DFT results

hexagonal Na₃Bi [P6₃/mmc, #194]; HSE; calculated energy gap 0.2 eV [experiment: Na3Bi (P63/mmc): band gap 0.36 eV (film, 1 layer, 5 K, scanning tunnelling spectroscopy)]